We ran DFT-PBE on InNaO (space group P4/mmm) (-1.5% equibiaxial strain in (001)) and found that its cell volume per atom is 17.1 Å³ per atom.
We ran DFT-PBE on InAlGaSb<sub>3</sub> (space group Cm) and found that its density is 4.964 g/cm³, its mean nearest-neighbour distance is 2.721 Å, its lattice parameter along the a axis is 16.66 Å, its unit-cell parameter b is 4.484 Å, its c lattice constant is 10.74 Å and its β (conventional cell) is 105.9 degrees.
We ran DFT-PBE on hexagonal gallium phosphide and found that its calculated bandgap energy is 1.29 eV. In experiments on GaP (P63mc), the band gap is 2.19 eV (nanostructure, film, 10 K, photoluminescence excitation).
We ran DFT-PBE on luzonite-type In<sub>0.75</sub>Ga<sub>0.25</sub>As (space group P-43m) and found that its cell volume per atom is 28.4 Å³ per atom.
When ZnCd3Se4 (space group I-42m) is calculated with DFT (LDA), the cell volume per atom is 22.6 Å³ per atom.
We ran PET-OMAD-S (machine-learned potential) on delta-hafnium nitride and found that its B<sub>0</sub> is 264 GPa. In the lab, it shows a bulk modulus of 306 GPa (rock salt).
When ordered Na<sub>0.25</sub>Li<sub>1.75</sub>O (space group R-3m) is calculated with PBE0@PBE, the calculated bandgap energy is 4.38 eV.
We ran rev-vdW-DF2 on face-centered cubic strontium and found that its cell volume per atom is 54.4 Å³ per atom. In experiments on Sr (Fm-3m), the volume is 56.32 Å³/atom (diffraction).
When GaTa (space group Cmmm) (uniaxial strain ε = +3% along [010]) is calculated with MACE-MPA-0 (machine-learned potential), the cell volume per atom is 16.9 Å³ per atom.
We ran PBE+D3(BJ) on Bi2Sb2Se3Te3 (space group Pm) (-1% biaxial strain in the (001) plane) and found that its cell volume per atom is 29.8 Å³ per atom.
We ran DFT-PBEsol on InWO<sub>3</sub> (space group Pm-3m) (uniaxial strain ε = +1.5% along [001]) and found that its cell volume per atom is 12.5 Å³ per atom.
We ran DFT-PBEsol on Ta<sub>2</sub>CS (space group R-3m) (-3.6% equibiaxial strain in (10-10)) (remark: without LO-TO splitting) and found that its highest phonon wavenumber at q = 0 (without LO–TO splitting) is 768 cm⁻¹.